Calculated properties

We ran r²SCAN+U on Mn9Fe4O24 (space group Cm) and found that its volume per atom is 11.1 Å³ per atom. We ran DFT (r2SCAN) on SrYAuS3 (space group P21/m, monoclinic) and found that its volume per atom is 23.6 Å³ per atom. We ran r²SCAN+rVV10 on BaSr2Al2P4 (space group C2/m, monoclinic) and found that its volume per atom is 27.2 Å³ per atom. We ran DFT (r2SCAN) on Sc3NbO (space group Pm-3m, cubic) and found that its volume per atom is 17.4 Å³ per atom. When Ni2(SeO3)(SeO4) (space group Cm, monoclinic) is calculated with r²SCAN+U+rVV10, the volume per atom is 15.5 Å³ per atom. When Sr3Pt3Bi4 (space group I-43d, cubic) is calculated with r²SCAN+rVV10, the volume per atom is 27.3 Å³ per atom. We ran DFT (r2SCAN) on Zn2GaAsO6 (space group C2/c, monoclinic) and found that its volume per atom is 10.5 Å³ per atom. We ran r²SCAN+rVV10 on Ba4OI6 (space group P63mc, hexagonal) and found that its volume per atom is 39.3 Å³ per atom. In experiments on Ba4OI6 (P63mc), the volume is 38.89 Å³/atom (150 K, diffraction). When K2TlCu2Cl7 (space group I4/mmm, tetragonal) is calculated with r²SCAN+rVV10, the volume per atom is 23.5 Å³ per atom. When ScHfCu4 (space group P4/mmm, tetragonal) is calculated with DFT (r2SCAN), the volume per atom is 14.8 Å³ per atom. We ran DFT (r2SCAN) on La4ZnAl (space group C2/m) and found that its volume per atom is 30.8 Å³ per atom. When Cs5ReO6 (space group C2/m, monoclinic) is calculated with DFT (r2SCAN), the volume per atom is 21.9 Å³ per atom. When Sc2ZrFe4Ge4 (space group Immm, orthorhombic) is calculated with DFT (r2SCAN), the volume per atom is 15.8 Å³ per atom. When FeRhSn4 (space group I422, tetragonal) is calculated with DFT (r2SCAN), the volume per atom is 19.7 Å³ per atom. We ran DFT (r2SCAN) on ScZr2Au6 (space group C2/m) and found that its volume per atom is 18.8 Å³ per atom. We ran DFT (r2SCAN) on Mg2Au2Sb (space group P4/mbm, tetragonal) and found that its volume per atom is 19.8 Å³ per atom.